When the (001) surface of rock-salt YBi (Fm-3m) (18.7 Å film) is calculated with PBEsol, the average nearest-neighbor distance is 3.087 Å, the extent of the slab's atomic coordinates along the surface normal is 15.90 Å and the shortest nearest-neighbor distance is 3.023 Å.
We ran r²SCAN on the (11-20) surface of ordered Ta0.5Nb0.5C (P-6m2, no. 187) (4.5-Å-thick slab) and found that its work function Φ is 3.95 eV.
We ran PBEsol on the (0001) surface of MoPb2 (P6422) (12.6 Å film) (remark: doubtful: the cell's symmetry or starting geometry may have kept it from a lower structure) and found that its work function Φ is 4.12 eV.
We ran LDA on a substitutional Ni impurity at the Ga site in AlInGaPSb2 (P21, no. 4) (substitution level 1/4) (remark: doubtful: the moment doesn't fit the electron count, so bands are partly filled on this k-mesh) and found that its net magnetic moment of the simulation cell (spin only) is 0.893 Bohr magnetons and its largest local spin magnetic moment μ_spin is 0.372 Bohr magnetons.
When Sb2Se2Te (R3m, no. 160) is calculated with HSE06, the theoretical Eg is 0.61 eV.
When the (11-20) surface of silver hydrogen fluoride (R-3m, no. 166) (5.5-Å-thick slab) is calculated with HSE06@PBE, the theoretical smallest valence-to-conduction band gap at the same k-point is 4.046 eV.
When beta-sodium disulfide (P63/mmc, no. 194) is calculated with PW91 (remark: doubtful: it includes the strain energy of another functional's geometry), the ΔEf is -0.86 eV per atom. Experiment gives it a formation enthalpy of -398 kJ/mol for Na2S2, or -1.03 eV/atom (powder, 298.15 K, experimental value quoted from the National Bureau of Standards tables).
We ran PBEsol on a neutral Pt vacancy defect in NiAs-type PtSn (P63/mmc, no. 194) (cell size N_atoms = 32) and found that its electronic DOS in a window of about ±0.4 eV centered on the Fermi energy is 0.382 states/eV per atom.
When ZnO (Pm-3n) is calculated with HSE06@PBE, the theoretical Eg is 2.72 eV. Measurements on ZnO (P63mc) find a band gap of 3.3 eV (298 K).
When neutral antisite Ge on the Si sublattice (next to 3 Ge and 1 Sn) in SnGeSi (P3m1, no. 156) (cell size N_atoms = 24) is calculated with r²SCAN (remark: doubtful), the electronic DOS in a window of about ±0.4 eV centered on the Fermi energy is 0.047 states/eV per atom.
We ran HSEsol on 2H-tungsten diselenide (+1% biaxial strain in the (0001) plane) and found that its theoretical largest Eg near the Fermi energy is 1.303 eV and its theoretical energy gap between occupied and unoccupied states is 1.303 eV. As measured, unstrained WSe2 (P63/mmc) has a band gap of 1.2 eV (indirect).
When a neutral native N interstitial in germanium(IV) nitride (I-43d, no. 220) (cell size N_atoms = 28) is calculated with PBEsol, the maximum atomic displacement in the host lattice is 0.478 Å.
We ran MACE-MPA-0 (machine-learned potential) on the (001) surface of Sr2CuO4 (I4/mmm) (6.0 Å film) and found that its surface energy γ is 0.52 J/m².
When a sheet of gold monobromide (P42/ncm, no. 138) (1 layer thick) is calculated with PBE0@PBE, the ionization potential (IP) is 6.25 eV.
We ran PBEsol on TaNbC (P3m1) and found that its C33 is 483.8 GPa and its C44 is 107.4 GPa.
When the (100) surface of CoFe (Cmmm) (8.3 Å film) is calculated with WC, the electronic DOS in a window of about ±0.2 eV centered on the Fermi energy is 1.043 states/eV per atom, the spin polarization near the Fermi level is -72.30 % and the largest local spin magnetic moment μ_spin is 2.785 Bohr magnetons.
When a substitutional Ga impurity at the Si site in ordered Ge0.75Si0.25 (P-4m2, no. 115) (substitution level 1/16) is calculated with PBEsol, the a-axis lattice constant is 3.964 Å, the c lattice constant is 5.612 Å, the ⟨dNN⟩ (dopant site, 4-fold coordination) is 2.426 Å and the relative change in volume per atom is 0.242 %.
We ran PBEsol on In2SnSiO7 (Cm, no. 8) and found that its a-axis lattice constant is 6.563 Å, its cell parameter along the b axis is 8.876 Å, its c lattice constant is 5.124 Å, its mass per unit volume is 5.531 g/cm^3, its average nearest-neighbor distance is 1.835 Å and its mean interatomic distance between tin and its 4 nearest neighbouring atoms is 1.968 Å.
When a substitutional C impurity at the N site (site 3 of 4) in Zn2SnGeN4 (Pc, no. 7) (C doping level: 12.5%) is calculated with PBEsol (remark: doubtful: the moment doesn't fit the electron count, so bands are partly filled on this k-mesh), the net magnetic moment of the simulation cell (spin only) is 0.754 Bohr magnetons and the largest local spin magnetic moment μ_spin is 0.123 Bohr magnetons.
When a sheet of Zr2SSe3 (Cm) (2 layers) is calculated with LDA, the E_vac − E_CBM is 5.48 eV.
When the (110) surface of zinc-blende indium(III) antimonide (13.8-Å-thick slab) is calculated with WC, the E_vac − E_CBM is 3.86 eV. In experiments on it, the electron affinity is 4.59 eV (single crystal, (110) face, photoelectric threshold minus gap).
We ran r²SCAN on the (11-20) surface of Be2YN2Br (P-6m2) (6.3 Å film) (remark: doubtful: the cells may differ in a second way, such as a distortion that only some of them made, so their differences needn't come from the stated change) and found that its E_vac − E_CBM is 2.38 eV.
We ran PBEsol on the (10-10) surface of AlVC2 (P63mc, no. 186) (11.4-Å-thick slab) (remark: doubtful) and found that its work function Φ is 5.18 eV.
When a substitutional Mn impurity at the Zn site (site 2 of 2) in MgHg3Zn2O6 (P3m1, no. 156) (substitution level 1/6) is calculated with r2SCAN+rVV10, the substitutional energy is -1.06 eV.